First-principles data

CdHgSi₂As₄ in Pc was studied in HSE06, where its calculated bandgap equals 0.88 eV. Within HSE06, InRu₂Pa in Fm3̄m is found to have a calculated bandgap of 0.00 eV. CoGaB₂O₆ in R3̄ was studied in HSE06, where its calculated bandgap equals 4.27 eV. Within HSE06, Al₃O₅H in P1̄ is found to have a calculated bandgap of 7.47 eV. Within HSE06, ScLaO₃ in R3c is found to have a calculated bandgap of 5.98 eV. When ScLaO3 (Pnma) is measured, the band gap is 6.0 eV (onset of optical conductivity). TbCsTeCl₂ in P4/mbm was studied in r2SCAN+rVV10 (remark: 4f levels left out), where its calculated bandgap equals 1.92 eV. Zr₃Sc₄N₈ in R3̄m was studied in HSE06, where its calculated bandgap equals 0.19 eV. TiS₂ in P6₃/mmc was studied in optB86b-vdW, where its calculated bandgap equals 0.00 eV. In the lab, TiS2 (C6, P-3m1) shows an optical gap of 0.7 eV (298 K, Ti1+xS2, x near 0). Within r2SCAN+rVV10, Ba₅Sb₄Te₃ in P3̄m1 is found to have a calculated bandgap of 0.00 eV. Within HSE06, InTlS₂ in R3̄m is found to have a calculated bandgap of 1.31 eV. When InTlS2 (monoclinic layered, C2/c) is measured, the band gap is 2.23 eV (300 K, optical measurements). SnW₄Ta₃CsSb₂ in C2/m was studied in r2SCAN+rVV10, where its calculated bandgap equals 0.00 eV. hexagonal perovskite NiBaO₃ was studied in HSE06, where its calculated bandgap equals 3.25 eV. Within r²SCAN, TaSc₂N₃ in P6₃/mmc is found to have a calculated bandgap of 0.00 eV. Sn₂La₂O₇ pyrochlore was studied in G0W0 with spin-orbit coupling, where its calculated bandgap equals 4.90 eV. Experiment gives Sn2La2O7 (Fd-3m) a band gap of 4.3 eV (pyrochlore). Within HSE06, HgMgTe₂ in R3m is found to have a calculated bandgap of 1.03 eV. MgS2O7 in Pa-3 was studied in DD-RSH-CAM, where its calculated bandgap equals 11.12 eV. Within HSE06, SnRh₂Te in Pmn2₁ is found to have a calculated bandgap of 0.00 eV. SnInPd in P4₂/mmc was studied in r²SCAN, where its calculated bandgap equals 0.00 eV. W₆NiLa₆CaBa₆LiO₃₆ in P1 was studied in r2SCAN+U+rVV10, where its calculated bandgap equals 0.91 eV. Within r²SCAN, TiRh3Al2 in P-3m1 is found to have a calculated bandgap of 0.00 eV. Within HSE06, orthorhombic InLaO₃ in Pnma is found to have a calculated bandgap of 4.31 eV. InKO₂ in R3̄m was studied in r2SCAN+rVV10, where its calculated bandgap equals 2.86 eV. Within HSE06, Ba₅K₂S₂ in P3̄m1 is found to have a calculated bandgap of 0.00 eV. Sn₃GeO₈ in P2 was studied in HSE06, where its calculated bandgap equals 3.15 eV.